ordered Ga0.6Al0.4P (11-20) (space group R3m), 7.8 Å film by PET-MAD-S 1.6 (machine-learned potential) => E_surf 0.93 J/m^2
Ag2Cd (space group Immm), (001) surface, 13.5 Å film by GGA-PBEsol => electronic DOS in a window of about ±0.2 eV centered on the Fermi energy 0.304 states/eV per atom
Ag4TiS4 (space group I-42m), (100) surface, 5.9 Å film by GGA-PBE (remark: doubtful: it includes the strain energy of another functional's geometry) => E_surf 0.35 J/m^2
zirconia (ZrO2) (space group P42/nmc) by GGA-PBEsol => a-axis length 3.585 Å, unit-cell parameter c 5.178 Å [expt.: a = 3.599, c = 5.159 Å (powder X-ray diffraction)]
BiSb3Se4Te2, Br substituting for Se (site 4 of 4) in a sheet, 1 in 8 by GGA-PBEsol (remark: doubtful) => net spin magnetic moment per cell 0.261 μ_B, largest atomic spin magnetic moment 0.015 μ_B
RuIr (space group R-3m) by DFT-LDA (remark: doubtful: it includes the strain energy of another functional's geometry) => ΔHf 0.01 eV/atom
rocksalt strontium sulfide (110) (space group Fm-3m), 8.5 Å film by HSE06@PBE => calculated Eg^dir 3.140 eV [expt.: bulk SrS (NaCl structure, Fm-3m): smallest direct gap = 4.83 eV (2 K, at X)]
MnP-type palladium monogermanide (010), 3.6 Å film by GGA-PBE => ⟨dNN⟩ 2.539 Å, separation of the film's two opposite outermost atomic planes 2.695 Å, minimum nearest-neighbour distance 2.539 Å
TiRu2Cu (110) (space group P4/mmm), 6.5 Å film by r²SCAN => calculated band gap 0.00 eV
Sc2SeTe2 (space group R-3m), atomically thin sheet, 2 layers by optB88-vdW => ionization potential 5.24 eV
CaAsTe3 (space group R-3), sheet, 1 layer by HSE06@PBE => CBM depth below vacuum 4.48 eV
ordered Mg0.4Cd0.6Te (space group P1), Cl_Te (site 5 of 5), 1 in 15 by LAK (remark: doubtful: the moment doesn't fit the electron count, so bands are partly filled on this k-mesh) => net spin magnetic moment per cell 0.587 μ_B, largest atomic spin magnetic moment 0.038 μ_B
Si4C3Ge (space group P-4m2), P substituting for C (site 2 of 2), 1 in 12 by PET-OMAD-S (machine-learned potential) => energy of substitution 1.40 eV
Cu3AgBr4 (space group P-43m) by AM05 => volume 24.4 Å³ per atom
ordered Zn0.5Cd0.5O (space group P-4m2) by WC => isotropic shear modulus μ (Hill approximation) 19.78 GPa, polycrystalline Young's modulus (Hill) 56.36 GPa, excess enthalpy over a mechanical mixture of F-43m CdO and F-43m ZnO 25.62 meV per atom, Poisson's ratio from the Hill-averaged bulk and shear moduli 0.425, polycrystalline longitudinal elastic wave velocity vl 4.903 km s⁻¹, transverse sound velocity vt of the polycrystalline aggregate 1.773 km s⁻¹
Ti3CN2 (space group P-1), As_N (site 3 of 3), 1 in 12 by GGA-PBEsol => electronic DOS in a window of about ±0.4 eV centered on the Fermi energy 0.350 states/eV per atom
FePtNi6 (space group P4/mmm) by DFT-LDA => electronic DOS in a window of about ±0.4 eV centered on the Fermi energy 1.322 states/eV per atom, degree of spin polarisation around EF -37.48 %, largest atomic spin magnetic moment 2.696 μ_B
ordered Sn0.2Si0.8C (space group Cm), Al_Sn, 1 in 5 by GGA-PBEsol => a-axis length 10.50 Å, cell parameter along the b axis 3.133 Å, unit-cell parameter c 7.771 Å, average nearest-neighbor distance at the 4-coordinate dopant site 2.018 Å, relative variation of the volume per atom -1.177 %
Al4NPAs2 (space group Cm) by r²SCAN => a-axis length 13.78 Å, cell parameter along the b axis 3.755 Å, unit-cell parameter c 6.469 Å
NaPt3B (space group P6/mmm), Pd_Pt, 1 in 18 by r²SCAN => energy of substitution 0.23 eV
InGa2Al3N6 (space group P3m1), Ge_Ga (site 1 of 2), 1 in 6 by GGA-PBEsol => energy of substitution 1.73 eV
Tl2SrPbI6 (space group C2/m) by r²SCAN => electron band mass 0.39 m_e
Pt2GeSi (space group Pmn21), (100) surface, 7.3 Å film by GGA-PBEsol => E_surf 1.53 J/m^2
rocksalt zirconium nitride (space group Fm-3m), neutral N_i, 32-atom cell by DFT-LDA => electronic DOS in a window of about ±0.4 eV centered on the Fermi energy 0.329 states/eV per atom
Al2CTe (11-20) (space group R3m), 9.1 Å film by GGA-PBEsol => E_surf 0.54 J/m^2
Mg2CdZnO4 (space group P4/mmm) by HSE03 => calculated largest spacing between adjacent energy levels near the Fermi level 1.611 eV, calculated energy gap between occupied and unoccupied states 1.611 eV
NaCrSe2, (11-20) surface slab, about 8 Å thick (on the ordered crystal's own axes), with Hg for the outermost Na by GGA-PBE => largest atomic spin magnetic moment 2.842 μ_B
InGaAl2O6 (space group R3) by GGA-PBE => a-axis length 5.054 Å, unit-cell parameter c 13.73 Å
Al3BN4 (space group P-43m) by GGA-PBE => εs 9.9
HfC (space group I4/mmm), under +1% of biaxial strain in the (001) plane by GGA-PBEsol => electronic DOS in a window of about ±0.4 eV centered on the Fermi energy 0.142 states/eV per atom
Cr2SbTe (space group P-6m2) by GGA-PBEsol => volume 19.9 Å³ per atom
fcc palladium (001), 5.8 Å film by PW91 (remark: doubtful: it includes the strain energy of another functional's geometry) => E_surf 1.49 J/m^2 [expt.: Pd (fcc, Fm-3m): mean surface energy = 2.1 J/m²]